r²SCAN+rVV10 gives Mg₃Sc₄Ir (space group No. 123) (remark: doubtful) a net magnetization of 0.05 Bohr magnetons per atom.
DFT-r2SCAN gives delafossite CuInO₂ (space group No. 166) (under uniaxial strain of -0.5% in the [0001] direction) an average transverse strain of 0.176 %.
BEEF-vdW predicts that TaNb₂ (space group No. 123) has an average volume per atom of 18.2 Å³/atom.
PET-OMat-S (machine-learned potential) predicts that MgZn₂S₃ (space group No. 156) ((0001) biaxial strain, ε = +1%) has an average volume per atom of 21.4 Å³/atom.
PET-OMAD-S (machine-learned potential) predicts that Cu₂ZnZrSe₄ (space group No. 82) has an elastic stiffness constant C44 of 18.58 GPa, a ν_VRH of 0.396, a longitudinal sound velocity vl (polycrystalline) of 3.961 km/s, a transverse elastic wave velocity in the polycrystal of 1.644 km/s and a ΘD (elastic) of 196.2 K.
DFT-PBEsol gives ordered GaP₀.₇₅Sb₀.₂₅ (space group No. 156) (remark: without LO-TO splitting) a top zone-centre optical mode of 364 cm⁻¹.
WC gives GaNbO₄ (space group No. 216) an incompressibility of 87 GPa.
DFT-PBEsol predicts that RbK3Na2As2 (space group P3m1) has an elastic stiffness constant C33 of 24.98 GPa, an elastic stiffness constant C44 of 9.38 GPa, a ν_VRH of 0.241, a longitudinal sound velocity vl (polycrystalline) of 3.430 km/s, a transverse elastic wave velocity in the polycrystal of 2.002 km/s and a ΘD (elastic) of 206.9 K.
Experimentally, unstrained WP2 (Cmc21) has a volume of 14.64 Å³/atom (diffraction). MACE-MPA-0 (machine-learned potential) predicts that beta-WP₂ ((100) biaxial strain, ε = +2%) has an average volume per atom of 15.0 Å³/atom.
DFT-PBEsol gives ordered Ba₀.₅Sr₀.₂₅Ca₀.₂₅S (space group No. 65) a transverse elastic wave velocity in the polycrystal of 2.777 km/s and a ΘD (elastic) of 300.8 K.
r²SCANh predicts that Be3Zn2SeTe4 (space group R3m) has a calculated band gap Eg of 2.28 eV.
WC gives Ti₂MoCu (space group No. 123) an electronic density of states near the Fermi level (within about 0.2 eV) of 0.990 states/eV per atom and an average electron speed at the Fermi level of 3.200 10⁵ m/s.
As measured, FeO (rock salt, Fm-3m) has a highest zone-centre phonon of 320 cm⁻¹ (inelastic neutron scattering). DFT-HSE06 predicts that FeO (space group No. 131) (remark: not the ground state; doubtful: it relaxed to a cell whose proportions differ from the given one's by over 8%; without LO-TO splitting) has a top zone-centre optical mode of 662 cm⁻¹.
DFT-PBEsol gives ZnAl₄As₄Se (space group No. 160) an average volume per atom of 22.8 Å³/atom.
DFT (LDA) gives ordered ZnS₀.₂₅Se₀.₂₅Te₀.₅ (space group No. 38) an electron band mass of 0.11 m₀.
DFT-r2SCAN predicts that Sc₂HfN (space group No. 71) ((001) biaxial strain, ε = +2.4%) has a length of lattice vector a of 3.383 Å, a unit-cell edge length b of 4.484 Å, a lattice constant c of 9.890 Å, a density ρ of 6.252 g/cm3, an average nearest-neighbor distance of 2.250 Å and a shortest center-to-vertex distance in the N coordination polyhedron of 2.242 Å.